At the r²SCAN level, a sheet of VNi3Te8 (remark: not the ground state) shows a computed VBM–CBM gap of 0.00 eV.
At the mBJ level, BaPbZr2O6 in Cm (-0.75% biaxial strain in the (100) plane) shows an electron band mass of 0.73 m₀.
According to PBEsol, CoNiAl2 in P4/mmm, no. 123 (under 6 GPa) has an electronic DOS in a window of about ±0.2 eV centered on the Fermi energy of 0.532 states/eV per atom and an average band velocity magnitude at EF of 3.940 10⁵ m/s.
Measurements on Si3N4 (P63/m) find a bulk modulus of 270 GPa (equation of state). At the GFN1-xTB (tight binding) level, beta-Si3N4 in P63/m (started as P63) shows a K0 of 199 GPa.
Experimentally, Ga2S3 (Cc) has a volume of 21.34 Å³/atom (294 K, diffraction). According to PBEsol, Ga2S3 in R-3c, no. 167 has an atomic volume of 18.0 Å³/atom.
At the PBEsol level, Zn2SSe in P3m1, no. 156 (-1% strain applied along the [0001] axis) shows an average Poisson strain of 0.256 %.
At the LDA level, MgSnN2 in R3m, no. 160 shows a frequency of the lowest Γ-point optical mode (negative values denote imaginary frequencies) of 121.3 cm⁻¹.
At the r²SCAN level, Fe5Pt2Ni3 in P2/m, no. 10 (under 8 GPa) shows a magnetic moment of 1.71 μ_B/atom.
According to r²SCAN, rocksalt ScS ((001) in-plane biaxial strain of +2%) has a frequency of the lowest Γ-point optical mode (negative values denote imaginary frequencies) of 276.6 cm⁻¹.
At the PBE+SOC level, AlRh2 in I4/mmm, no. 139 shows an electronic DOS in a window of about ±0.2 eV centered on the Fermi energy of 1.155 states/eV per atom and an average band velocity magnitude at EF of 2.863 10⁵ m/s.
According to PBEsol, Co2Pd in I4/mcm, no. 140 has a formation enthalpy of 0.48 eV atom⁻¹.
At the HSE06@PBE level, Bi3AsSeTe5 in Cm, no. 8 (in the Bi3SbSeTe5 lattice) shows a computed Eg (direct) of 0.994 eV.
According to PBEsol, Cd3S2Te in C2/m, no. 12 has a computed VBM–CBM gap of 0.00 eV.
According to PBE, ZrTiSi4 in F222, no. 22 has an electronic DOS in a window of about ±0.2 eV centered on the Fermi energy of 0.356 states/eV per atom.
At the MACE-MPA-0+D3(BJ) (machine-learned potential) level, ZrSiTe in P4/nmm, no. 129 shows a stiffness matrix element C44 of 81.11 GPa, a ν_VRH of 0.211, a longitudinal wave velocity of the polycrystalline aggregate of 5.567 km/s, a polycrystalline shear wave velocity of 3.369 km/s and a Debye characteristic temperature from elastic data of 406.0 K.
According to PBEsol, SnGe2O6 in C2/c, no. 15 ((001) in-plane biaxial strain of +1%) has an a-axis length of 10.15 angstrom, a length of lattice vector b of 9.128 angstrom, a length of lattice vector c of 5.599 angstrom, a ρ of 4.898 g/cc, a ⟨dNN⟩ of 1.783 angstrom and a minimum first-shell distance around Sn of 1.996 angstrom.
According to SevenNet-0 (machine-learned potential), BaCaSn2O6 in Amm2, no. 38 has a Hill shear modulus of 70.75 GPa, a Young's modulus (Voigt–Reuss–Hill average) of 179.8 GPa, a ν_VRH of 0.270, a longitudinal wave velocity of the polycrystalline aggregate of 6.111 km/s, a polycrystalline shear wave velocity of 3.428 km/s and a Debye characteristic temperature from elastic data of 470.3 K.
At the PBEsol level, CdMnTe2 in Cm, no. 8 (-1.5% strain applied along the [100] axis) shows an atomic volume of 31.3 Å³/atom.
According to HSE06@PBE, In2GaAl3N6 in Cm, no. 8 (applied [100]–[010] shear of +1.5%) has a computed VBM–CBM gap of 2.78 eV.
At the PBE level, V6PtPd in P4/mmm, no. 123 ((001) in-plane biaxial strain of +0.5%) shows a computed VBM–CBM gap of 0.00 eV.
At the LDA level, Mn2GaAl in Pmmm, no. 47 (ferromagnetic (010) planes stacked antiferromagnetically) (remark: doubtful: it includes the strain energy of another functional's geometry) shows a ΔE vs. FM start of 12.95 meV per Mn atom.
At the PBEsol level, CoPdCu in P-3m1, no. 164 ((0001) in-plane biaxial strain of +0.75%) shows an electronic DOS in a window of about ±0.2 eV centered on the Fermi energy of 0.947 states/eV per atom, a spin polarisation of the electronic states near the Fermi level of -63.19 %, a highest spin moment of any atom of 1.859 μ_B and a total energy per atom referenced to zero strain of 1.150 meV/atom.
According to EAM (force field), W15Co in Pm-3m has an atomic volume of 15.7 Å³/atom.
Experimentally, MgZnO2 (alloy, P63mc) has a band gap of 4.5 eV (film). At the HSE06@PBE level, MgZnO2 in P3m1, no. 156 (-0.5% strain applied along the [1-100] axis) shows a computed Eg (direct) of 3.458 eV.